Calculated properties

Task: estimate the GGA-PBEsol result for MoW2Ta3 (P3m1, no. 156) (remark: without LO-TO splitting).
Answer: highest-frequency Γ mode without LO–TO splitting 230 cm^-1

Task: estimate the DFT-LDA result for indium-site selenium in CuAu-type copper indium sulfide (substituted fraction x = 1/8).
Answer: computed largest gap near EF 0.223 eV and computed HOMO-LUMO energy gap ΔEHL 0.000 eV
In the lab, undoped CuInS2 (chalcopyrite, I-42d) shows a band gap of 1.53 eV (300 K).

Task: estimate the HSE result for Mg4SeSTe2 (I-4).
Answer: density 3.360 g/cm³, mean nearest-neighbor separation 2.567 Å, unit-cell edge length a 6.136 Å, lattice parameter c 12.16 Å, average distance from Se to its 4 nearest neighbors 2.584 Å and average distance from S to its 4 nearest neighbors 2.477 Å

Task: estimate the SCAN+rVV10 result for Re substituting for Si in SiO2 (P6322) (1 in 12).
Answer: net spin magnetization integrated over the cell 3 μB and maximum spin magnetic moment on a single atom 2.221 μB

Task: estimate the TM result for a neutral oxygen vacancy defect in strontium tellurate (I41/a, no. 88) (relative to the pure elements, supercell of 24 atoms) (remark: doubtful: it includes the strain energy of another functional's geometry).
Answer: defect formation energy 1.4 eV

Task: estimate the PET-OMat-S (machine-learned potential) result for Cr3Pd7 (C2/m) (remark: not the ground state).
Answer: modulus of rigidity (Hill average) 63.60 GPa, Hill Young's modulus EH 165.2 GPa, ν (Hill average) 0.299, longitudinal wave speed cL in a polycrystal 4.700 km s⁻¹, vt (polycrystal) 2.518 km s⁻¹ and Debye characteristic temperature from elastic data 340.1 K

Q: What does r²SCAN give for Nb substituting for Pt in Ba4PtO6 (R-3c) (1 in 4)?
A: The net spin magnetization integrated over the cell is 1 μB and the maximum spin magnetic moment on a single atom is 0.258 μB.

Task: estimate the LAK result for SnTaO3 (C2) (remark: doubtful: it includes the strain energy of another functional's geometry).
Answer: formation enthalpy -2.5 eV/atom

Task: estimate the r2SCAN+rVV10 result for a (001)-oriented surface of Ni3PtSi4 (P21/m, no. 11) (slab thickness = 11.3 Å).
Answer: electronic DOS in a window of about ±0.2 eV centered on the Fermi energy 0.305 states/eV per atom

Q: What does BEEF-vdW give for aluminum-site indium (next to 12 Ti) in Al3Ti8 (C2/m, no. 12) (substituted fraction x = 1/9)?
A: The electronic DOS in a window of about ±0.4 eV centered on the Fermi energy is 1.113 states/eV per atom.

Q: What does PET-OMAD-S (machine-learned potential) give for Cs2Rb2HgBi2 (R-3m)?
A: The formation enthalpy is -0.4 eV/atom.

Task: estimate the BEEF-vdW result for palladium-site manganese (site 1 of 2) in D022 Pd3Ta (substituted fraction x = 1/27).
Answer: electronic DOS in a window of about ±0.4 eV centered on the Fermi energy 0.426 states/eV per atom, spin polarization ratio near the Fermi energy -7.82 %, net spin magnetization integrated over the cell 3.38 μB and maximum spin magnetic moment on a single atom 3.060 μB

Q: What does GGA-PBEsol give for a (110)-oriented surface of MoSrF6 (Fm-3m, no. 225) (slab thickness = 9.2 Å)?
A: The electronic DOS in a window of about ±0.2 eV centered on the Fermi energy is 0.619 states/eV per atom, the spin polarization ratio near the Fermi energy is 100 % and the maximum spin magnetic moment on a single atom is 1.530 μB.

Task: estimate the rVV10 result for a sheet of Nb2Se3 (P3m1) (3 layers).
Answer: electronic DOS in a window of about ±0.2 eV centered on the Fermi energy 0.515 states/eV per atom

Q: What does optB86b-vdW give for a neutral cadmium-on-tin antisite (site 2 of 3) in Sn3CdO4 (P21/m, no. 11) (32-atom supercell)?
A: The computed largest gap near EF is 0.396 eV and the computed HOMO-LUMO energy gap ΔEHL is 0.396 eV.

Q: What does r2SCAN+SOC give for a neutral hafnium-on-zinc antisite (site 3 of 3) in Zn5CuHf6 (C2/m, no. 12) (24-atom supercell)?
A: The electronic DOS in a window of about ±0.4 eV centered on the Fermi energy is 0.852 states/eV per atom.

Q: What does HSEsol give for a (110)-oriented surface of In2AsSb (Pmc21, no. 26) (slab thickness = 3.9 Å)?
A: The valence band maximum below the vacuum level is 5.4 eV.

Task: estimate the GGA-PBEsol result for a (110)-oriented surface of CaIrO3-type magnesium metagermanate (slab thickness = 8.1 Å).
Answer: EA 4.3 eV

Task: estimate the GGA-PBEsol result for Nb3In (Pm-3n).
Answer: computed band-gap energy 0.0 eV
Experiment gives it a band gap of 0 eV (a metal, no gap).

Task: estimate the SG4 result for silver-site platinum (site 1 of 2) in SnAg2Au (I-4m2, no. 119) (substituted fraction x = 1/16) (remark: doubtful: it includes the strain energy of another functional's geometry).
Answer: substitution energy E_sub -0.4 eV

Task: estimate the WC result for Fe4Si7Ge (Imm2, no. 44) (remark: doubtful: it includes the strain energy of another functional's geometry).
Answer: enthalpy of mixing ΔH_mix from the P42/mnm end members FeGe2 and FeSi2 7.100 meV atom⁻¹

Task: estimate the PET-MAD-S 1.6 (machine-learned potential) result for a (001)-oriented surface of Cu2AuPd2 (C2/m, no. 12) (slab thickness = 4.3 Å).
Answer: E_surf 1.7 J/m²

Q: What does GGA-PBEsol give for the (100) surface of HfNi2Cu (I4/mmm) (3.8 Å film) (remark: doubtful)?
A: The electronic DOS in a window of about ±0.2 eV centered on the Fermi energy is 1.011 states/eV per atom.

Task: estimate the optPBE-vdW result for Hg substituting for Zn (site 1 of 5) in MgZn5SeTe5 (P1) (1 in 10) (remark: doubtful: it includes the strain energy of another functional's geometry).
Answer: substitution energy E_sub 1.0 eV